Calculated properties

NbTaSi4 (F222) was studied in DFT-PBE, where its density ρ equals 7.224 g/cm³, its mean distance to the closest neighbouring atom equals 2.553 Å, its unit-cell edge length a equals 4.806 Å, its b-axis lattice constant equals 8.514 Å, its cell parameter along the c axis equals 8.677 Å and its mean nearest-neighbour (NN) distance of niobium for a coordination number of 14 equals 2.885 Å.
Within DFT-PBEsol, rock-salt NaCl (Fm-3m) is found to have an E_f of -1.85 eV per atom. Measurements on NaCl (Fm-3m) find a formation enthalpy of -411.2 kJ/mol, or -2.131 eV/atom (298 K, Kubaschewski thermochemical tables).
Pb4GeCSn2 (P3m1) (1 + 1 superlattice) was studied in DFT-r2SCAN, where its E_f equals 0.61 eV per atom.
Zn6SSe5 (Cm) was studied in GLLB-SC, where its calculated bandgap energy equals 2.45 eV.
In2PSb (P-4m2) was studied in DFT-r2SCAN, where its E_f equals -0.25 eV per atom.
Within DFT-PBEsol, Nb2TiMoN4 (P-3m1) (2 + 2 superlattice) is found to have an electronic density of states near the Fermi level (within about 0.4 eV) of 0.480 states/eV per atom.
Within DFT-PBEsol, InAlGaN2Sb (Cm) (2 + 2 superlattice) is found to have a mean atomic volume of 16.7 Å^3/atom.
tetragonal AgGaS2 was studied in PET-MAD-S 1.6 (machine-learned potential), where its mean atomic volume equals 21.5 Å^3/atom. In experiments on it, the volume is 21.15 Å³/atom (diffraction).
Within DFT-PBE, NiPdGeSi (Pm) (2 + 2 superlattice) is found to have a mean nearest-neighbour (NN) distance of palladium for a coordination number of 6 of 2.548 Å and a mean nearest-neighbour (NN) distance of nickel for a coordination number of 6 of 2.424 Å.
Within DFT-PBE, NbSSe (R3m) is found to have a calculated bandgap energy of 0.00 eV.
Within DFT-PBE, Ga2AlInSb4 (Pmm2) (3 + 3 superlattice) is found to have an E_f of -0.14 eV per atom.
VSnS4 (P-3m1) was studied in PBE+D3(BJ), where its mean atomic volume equals 19.6 Å^3/atom.
Within DFT-PBE, SnGeSeS (Pm) (2 + 2 superlattice) is found to have a mean nearest-neighbour (NN) distance of sulfur for a coordination number of 6 of 2.878 Å and a mean nearest-neighbour (NN) distance of selenium for a coordination number of 6 of 2.954 Å.
Within MACE-MPA-0 (machine-learned potential), Ti4GaSn (P-3m1) (2 + 2 superlattice) is found to have a Hill shear modulus of 65.26 GPa and a Young's modulus (Voigt–Reuss–Hill average) of 168.4 GPa.
Li2BaSi (Pmmn) was studied in PET-MAD-S 1.6 (machine-learned potential), where its mean atomic volume equals 24.5 Å^3/atom. Measurements on it find a volume of 25.00 Å³/atom (diffraction).
Within DFT-PBE, WN (P63/mmc) is found to have a calculated bandgap energy of 0.00 eV.
Within DFT-r2SCAN, InSn (P4/mmm) (1 + 1 superlattice) is found to have a c-axis resistivity scaling figure of merit (ρ0λ) of 7.667 10⁻¹⁶ Ω m².
LaPd2GaSb (Pma2) (2 + 2 superlattice) was studied in DFT-PBE, where its electronic density of states near the Fermi level (within about 0.4 eV) equals 0.548 states/eV per atom.
Within SevenNet-0 (machine-learned potential), B2TaNbO8 (Pmma) (2 + 2 superlattice) is found to have a mean atomic volume of 9.2 Å^3/atom.
Within HSE06@PBE, a 2D slab of InS (two layers, parallel, S over In) is found to have an electron affinity (EA) of 4.46 eV.
Within DFT (LDA), FePdNi2 (Pmm2) is found to have an electronic density of states near the Fermi level (within about 0.4 eV) of 0.952 states/eV per atom, a degree of spin polarisation around EF of -60.48 % and a maximum site-projected spin moment of 2.993 Bohr magnetons.
Within DFT-PBEsol, Cs2Sn2IBr4Cl (P4/mmm) (2 + 2 superlattice) (remark: doubtful: the gap is so narrow that the bands may be inverted) is found to have a hole conductivity effective mass (directional harmonic mean) of 0.038 mₑ.
A sheet of VPO3 (two layers, parallel, O over a deeper O) was studied in DFT-HSE06 (remark: doubtful: the cells may be in different spin or electronic states, so their differences needn't come from the stated change), where its calculated bandgap energy equals 2.96 eV.
Within DFT-PBEsol, Cs2SnGeI4Br2 (Pmmm) (2 + 2 superlattice) is found to have a density ρ of 4.668 g/cm³, a mean distance to the closest neighbouring atom of 3.141 Å, a unit-cell edge length a of 5.612 Å, a b-axis lattice constant of 8.062 Å, a cell parameter along the c axis of 17.68 Å and a mean nearest-neighbour (NN) distance of germanium for a coordination number of 6 of 2.935 Å.